Q: What does r²SCAN give for CMg36 in P-3m1 (spin-paired calculation)?
A: The formation energy is 0.0 eV per atom.

Q: What does r2SCAN+rVV10 give for Ca4N2S in I4_1/amd?
A: The density is 2.58 g/cm³, the energy above competing phases is 48 meV/atom and the cohesive energy is 4.46 eV/atom.

Q: What does r2SCAN+U give for Co3Ga4O24P6 in P-1?
A: The shear modulus is 60 GPa and the Young's modulus is 154 GPa.

Q: What does r2SCAN+rVV10, against HSE06's band edges give for Zr_Nb in Br9Nb2S4Tl5 in Immm?
A: The defect's deepest level, from the nearer band edge is 1.23 eV, the defect's donor level, below the conduction-band bottom is 2.21 eV, the defect's acceptor level, above the valence-band top is 1.23 eV, the defect's classical barrier to capture is 0.27 eV and the peak energy of the acceptor's emission is 0.79 eV.

Task: estimate the HSE06 result for LuCu4Rh3(SO4)8 in C2/m.
Answer: calculated band gap with spin-orbit coupling 1.84 eV, density 3.75 g/cm³ and energy above competing phases 51 meV/atom

Q: What does r²SCAN give for the (001) surface of Br24Cs16Hg7I8Pb in Cm?
A: The surface energy is 0.1 J/m².

Q: What does r²SCAN give for Al3Ga2O8 in C2/m?
A: The elongation of the equilibrium shape is 1.11, the flatness of the equilibrium shape is 1.64, the mean surface energy of the equilibrium shape is 0.917 J/m² and the formation energy of a 5 nm particle is -2.539 eV per atom.

Task: estimate the PBEsol result for the (0001) surface of Pr2Ir3Al in P63/mmc.
Answer: surface energy 1.7 J/m²

Task: estimate the PBEsol result for barium orthotitanate in P2_1/c.
Answer: volume 17 Å³ per atom
As measured, it has a volume of 17.61 Å³/atom (diffraction).

Q: What does HSEsol give for Al16AsBi7Se32 in I4?
A: The formation energy is -0.8 eV per atom.

Q: What does the study of doping limits (r2SCAN, against HSE06's band edges) give for orthorhombic zinc germanium nitride in Pna2_1?
A: The n-type doping limit below the conduction-band bottom is -0.01 eV, the p-type doping limit above the valence-band top is 1.24 eV and the higher doping limit is 1.24 eV.

Q: What does r2SCAN+rVV10 give for LaScCu4 in P6/mmm?
A: The formation energy is -0.2 eV per atom.

Task: estimate the HSE06 result for O12Sc4Ti3 in P-1.
Answer: calculated band gap 4.5 eV

Q: What does r²SCAN give for hafnium diphosphide in Pnma?
A: The formation energy is -1.0 eV per atom.

Q: What does r²SCAN give for Ca8Mn3N8 in C2/m?
A: The shear modulus is 46 GPa and the Young's modulus is 116 GPa.

Q: What does r2SCANh give for barium metaniobate in Pmc2_1?
A: The calculated least direct gap is 4.30 eV and the density is 5.55 g/cm³.
When BaNb2O6 (phase not stated) is measured, the density is 5.44 g/cm³. When BaNb2O6 (C2221) is measured, the band gap is 3.84 eV (powder, diffuse reflectance).

Q: What does G0W0 with spin-orbit coupling give for Pb2TeO5 in C2/c?
A: The calculated band gap is 3.7 eV.

Task: estimate the r2SCAN+rVV10 result for the (100) surface of RuSc5 in C2/m.
Answer: work function 3.1 eV

Task: estimate the r²SCAN result for CdGeRb2Se4 in Fddd.
Answer: volume 34 Å³ per atom

Task: estimate the HSE06 result for Ca2O3V in P-3m1.
Answer: volume 12 Å³ per atom

Task: estimate the HSE06 result for CaY2O4 in Pnma.
Answer: calculated band gap 5.3 eV

Task: estimate the DD-r2SCANH result for Ca5Si2N6 in C2/m.
Answer: excess of the least direct gap over the band gap by DD-r2SCANH 0.04 eV

Task: estimate the r²SCAN result for the (110) surface of BeCu2SnTe4 in I-42m.
Answer: surface energy 0.4 J/m²

Q: What does a hydrogen-like model (on r2SCAN+rVV10's band mass) give for Cd_In in As3Ga2In in Cc (remark: a hydrogen-like estimate)?
A: The defect's acceptor level, above the valence-band top is 0.02 eV and the defect's deepest level, from the nearer band edge is 0.02 eV.